Simulation summary

GGA-PBEsol gives CaFe2O4 [Cmcm] (+2% uniaxial strain along [001]) an average volume per atom of 10.3 Å³ per atom.
SevenNet-0 (machine-learned potential) predicts that Li2Mg2NP [R3m] has an average volume per atom of 13.9 Å³ per atom.
GGA-PBEsol gives BaCuBi [P6₃/mmc, No. 194] (under an applied pressure of 1 GPa) an average volume per atom of 29.2 Å³ per atom. As measured, BaCuBi (P63/mmc) at ambient pressure has a volume of 30.43 Å³/atom (diffraction).
GGA-PBE predicts that YTiO2S [P4/mmm] has an average volume per atom of 14.7 Å³ per atom.
GFN1-xTB (tight binding) gives NiSi2 [Fm-3m] an average volume per atom of 15.0 Å³ per atom. In the lab, it shows a volume of 13.17 Å³/atom (diffraction).
GGA-PBEsol gives cobalt aluminide (CoAl) [P6₃/mmc, No. 194] (ferromagnetic (11-20) planes stacked antiferromagnetically) an average volume per atom of 11.9 Å³ per atom.
SevenNet-0 (machine-learned potential) predicts that ordered Ga₀.₅Al₀.₅P [P-4m2, No. 115] (-1.5% [100] uniaxial strain) has an average volume per atom of 20.8 Å³ per atom.
r2SCAN+D3(BJ) predicts that ordered WS₀.₇₅Te₁.₂₅ [Pm, No. 6] (+2% [010] uniaxial strain) has an average volume per atom of 24.1 Å³ per atom.
Stillinger-Weber (force field) gives ordered Cd₀.₇₅Zn₀.₂₅S [P-43m, No. 215] (-1% equibiaxial strain in (001)) an average volume per atom of 23.3 Å³ per atom.
MS2 predicts that LiNiAl₂ [Fm-3m, No. 225] (under an applied pressure of 2 GPa) has an average volume per atom of 12.3 Å³ per atom.
PET-OMat-S (machine-learned potential) predicts that Ba₂YCu₃O₈ [P4/mmm, No. 123] (-0.75% equibiaxial strain in (100)) has an average volume per atom of 12.7 Å³ per atom.
MACE-MPA-0+D3(BJ) (machine-learned potential) predicts that GaAlO₃ [Cm, No. 8] has an average volume per atom of 10.1 Å³ per atom.
PBE+rVV10L predicts that SrZn₂N₂ [P-3m1, No. 164] has an average volume per atom of 13.7 Å³ per atom.
LDA predicts that AgIn₂Sn₂ [I4/mmm, No. 139] (+1% [110] uniaxial strain) has an average volume per atom of 23.4 Å³ per atom.
MACE-MPA-0 (machine-learned potential) gives ZrNbC₂ [Pmmn, No. 59] an average volume per atom of 12.2 Å³ per atom.
PET-OMAD-S+D3(BJ) (machine-learned potential) predicts that InGa₇Se₄S₄ [Cm, No. 8] (+1% [010] uniaxial strain) has an average volume per atom of 22.3 Å³ per atom.